Calculated properties

Within PBE, a neutral mercury monovacancy (V_Hg) (site 1 of 2) in Mg2Cd3Hg3Se8 (space group P222) (cell size N_atoms = 32) (remark: doubtful: the moment doesn't fit the electron count, so bands are partly filled on this k-mesh) is found to have a computed largest energy gap near the Fermi level of 0.530 eV and a computed E_gap (HOMO-LUMO) of 0.000 eV.
Within r2SCAN, Se substituting for As (site 6 of 6) in InAl3PAs3 (space group Cm) (1 in 18) is found to have a computed largest energy gap near the Fermi level of 1.162 eV and a computed E_gap (HOMO-LUMO) of 0.000 eV.
Within HSEsol, a silicon atom occupying a germanium lattice site (Si_Ge) (site 1 of 2) in SnGe3Se8 (space group P-4) (site fraction 1/6) is found to have a computed largest energy gap near the Fermi level of 2.227 eV and a computed E_gap (HOMO-LUMO) of 2.227 eV.
Within HSEsol, a tin atom occupying a phosphorus lattice site (Sn_P) in ferroelectric CsH2PO4 (x_Sn = 25%) is found to have a computed largest energy gap near the Fermi level of 4.403 eV, a computed E_gap (HOMO-LUMO) of 0.063 eV, a total spin moment ms of the cell of 1 μ_B and a maximum atom-resolved spin moment of 0.214 μ_B.
Within PBE, a bismuth atom occupying an arsenic lattice site (Bi_As) in thortveitite-type Mg2As2O7 (site fraction 1/6) is found to have a computed largest energy gap near the Fermi level of 1.942 eV and a computed E_gap (HOMO-LUMO) of 1.942 eV.
InGa2AlO6 (space group R3) was studied in PBE+D3(BJ), where its computed largest energy gap near the Fermi level equals 2.900 eV and its computed E_gap (HOMO-LUMO) equals 2.900 eV.
InGa2As3 (space group P3m1) was studied in r2SCAN, where its computed largest energy gap near the Fermi level equals 0.230 eV and its computed E_gap (HOMO-LUMO) equals 0.230 eV.
Within revPBE+D3(BJ), a neutral O interstitial in InAl5As6 (space group Cm) (36-atom cell) is found to have a computed largest energy gap near the Fermi level of 1.404 eV and a computed E_gap (HOMO-LUMO) of 0.000 eV.
An oxygen atom occupying a fluorine lattice site (O_F) (4-fold site) in MgCdF4 (space group Cmmm) (+1.5% equibiaxial strain parallel to (010), a {110} plane of the underlying tetragonal lattice, O doping level 25%) was studied in PBEsol, where its computed largest energy gap near the Fermi level equals 2.383 eV and its computed E_gap (HOMO-LUMO) equals 0.523 eV.
An oxygen atom occupying a chlorine lattice site (O_Cl) in Cu3TeS3Cl (space group R3m) ((0001)-oriented, in-plane biaxial strain of +0.8%, 1 of 4 sites doped) was studied in PBE, where its computed largest energy gap near the Fermi level equals 0.497 eV and its computed E_gap (HOMO-LUMO) equals 0.000 eV.
Within PBEsol, a boron atom occupying a carbon lattice site (B_C) (site 3 of 3) in Sn5SiC6 (space group P31m) (site fraction 1/18) is found to have a computed largest energy gap near the Fermi level of 1.279 eV and a computed E_gap (HOMO-LUMO) of 0.000 eV.
A molybdenum atom occupying a tantalum lattice site (Mo_Ta) in trirutile-type MgTa2O6 (site fraction 1/8) was studied in HSE06@PBE, where its computed largest energy gap near the Fermi level equals 1.824 eV, its computed E_gap (HOMO-LUMO) equals 1.791 eV, its total spin moment ms of the cell equals 1 μ_B and its maximum atom-resolved spin moment equals 0.814 μ_B. When undoped MgTa2O6 (P42/mnm) is measured, the band gap is 4.28 eV (absorption edge in optical transmission).
GeSiN2O (space group Cm) was studied in revPBE, where its computed largest energy gap near the Fermi level equals 3.541 eV and its computed E_gap (HOMO-LUMO) equals 3.541 eV.
Within PBE+D3(BJ), HfSn4S7Se3 (space group P1) is found to have a computed largest energy gap near the Fermi level of 0.557 eV and a computed E_gap (HOMO-LUMO) of 0.557 eV.
Ga5AlN6 (space group Cm) was studied in PBEsol+D3(BJ), where its computed largest energy gap near the Fermi level equals 2.044 eV and its computed E_gap (HOMO-LUMO) equals 2.044 eV.
A neutral nitrogen monovacancy (V_N) (next to 1 Al and 3 Ga) in GaAl2N3 (space group P3m1) (cell size N_atoms = 24) was studied in PBE0, where its computed largest energy gap near the Fermi level equals 2.040 eV and its computed E_gap (HOMO-LUMO) equals 0.000 eV. In the lab, GaAl2N3 (alloy, P63mc) shows a band gap of 4.87 eV (film, optical transmittance and reflectance).
Within HSE06@PBE, Ga4TeSe2S (space group P3m1) is found to have a computed largest energy gap near the Fermi level of 1.208 eV and a computed E_gap (HOMO-LUMO) of 1.208 eV.
Within HSE06+D3(BJ), a neutral Cd vacancy in CdP2 (space group Pna21) (24-atom cell) (remark: doubtful) is found to have a computed largest energy gap near the Fermi level of 1.263 eV. When undoped CdP2 (P43212) is measured, the band gap is 2.06 eV (single crystal, 300 K).
W3MoSe8 (space group P-6m2) was studied in HSE06@PBE, where its computed largest energy gap near the Fermi level equals 1.238 eV and its computed E_gap (HOMO-LUMO) equals 1.238 eV.
Within HSE06@PBE, an antimony atom occupying a sulfur lattice site (Sb_S) in Cd2SSe (space group P3m1) (site fraction 1/9) (remark: doubtful) is found to have a computed largest energy gap near the Fermi level of 0.599 eV.
A neutral tungsten monovacancy (V_W) (site 1 of 2) in W2Mo2S7Te (space group P3m1) (cell size N_atoms = 36) was studied in GFN1-xTB (tight binding) (remark: doubtful: it relaxed to a cell whose proportions differ from the given one's by over 8%), where its computed largest energy gap near the Fermi level equals 0.490 eV and its computed E_gap (HOMO-LUMO) equals 0.490 eV.
A potassium atom occupying a calcium lattice site (K_Ca) in cubic perovskite CaSnO3 (site fraction 1/8) was studied in PBE, where its computed largest energy gap near the Fermi level equals 1.345 eV and its computed E_gap (HOMO-LUMO) equals 0.000 eV. In experiments on undoped CaSnO3 (orthorhombic perovskite), the band gap is 4.4 eV.
A nitrogen atom occupying an oxygen lattice site (N_O) (site 3 of 3) in Ta2O5 (space group Pmmn) (x_N = 10%) was studied in PBE (remark: doubtful: the moment doesn't fit the electron count, so bands are partly filled on this k-mesh), where its computed largest energy gap near the Fermi level equals 1.002 eV and its computed E_gap (HOMO-LUMO) equals 0.000 eV. In experiments on undoped Ta2O5 (phase not stated), the band gap is 4.0 eV.
Al6PAs3Sb2 (space group Cm) was studied in HSE03, where its computed largest energy gap near the Fermi level equals 1.406 eV and its computed E_gap (HOMO-LUMO) equals 1.406 eV.
A neutral lutetium-on-barium antisite (Lu_Ba) in double perovskite Ba2LuNbO6 (cell size N_atoms = 30) was studied in PBE (remark: doubtful: the moment doesn't fit the electron count, so bands are partly filled on this k-mesh), where its computed largest energy gap near the Fermi level equals 3.095 eV and its computed E_gap (HOMO-LUMO) equals 0.000 eV.
A bismuth atom occupying a cadmium lattice site (Bi_Cd) (site 2 of 2) in Cd2SeSO8 (space group Pm) (site fraction 1/4) was studied in PBE+D3(BJ), where its computed largest energy gap near the Fermi level equals 2.353 eV and its computed E_gap (HOMO-LUMO) equals 0.000 eV.
A lead atom occupying an indium lattice site (Pb_In) in wurtzite InP (space group P63mc) (site fraction 1/18) was studied in HSEsol, where its computed largest energy gap near the Fermi level equals 0.315 eV, its computed E_gap (HOMO-LUMO) equals 0.000 eV, its total spin moment ms of the cell equals 1 μ_B and its maximum atom-resolved spin moment equals 0.093 μ_B. As measured, InP (P63mc) has a band gap of 1.42 eV (nanostructure, 300 K, photoluminescence).
A neutral germanium monovacancy (V_Ge) (site 1 of 2) in a sheet of GeAsSe (cell size N_atoms = 24) was studied in HSEsol, where its computed largest energy gap near the Fermi level equals 1.394 eV and its computed E_gap (HOMO-LUMO) equals 1.394 eV.
Within PBE0@PBE, Mg2CdZnO4 (space group Pm) (at a (001) biaxial strain of +0.8%, indices referred to the ordered structure's axes) is found to have a computed largest energy gap near the Fermi level of 3.494 eV and a computed E_gap (HOMO-LUMO) of 3.494 eV.
A neutral hafnium-on-titanium antisite (Hf_Ti) in HfTiS4 (space group Pc) (cell size N_atoms = 24) was studied in HSE06, where its computed largest energy gap near the Fermi level equals 1.466 eV and its computed E_gap (HOMO-LUMO) equals 1.466 eV.
Within LDA, Sb substituting for Ge in β-Ge3N4 (space group P63/m) (1 in 12) is found to have a computed largest energy gap near the Fermi level of 1.464 eV and a computed E_gap (HOMO-LUMO) of 0.000 eV.
Sb3V3N8 (space group R3) was studied in PBE0, where its computed largest energy gap near the Fermi level equals 2.450 eV and its computed E_gap (HOMO-LUMO) equals 2.450 eV.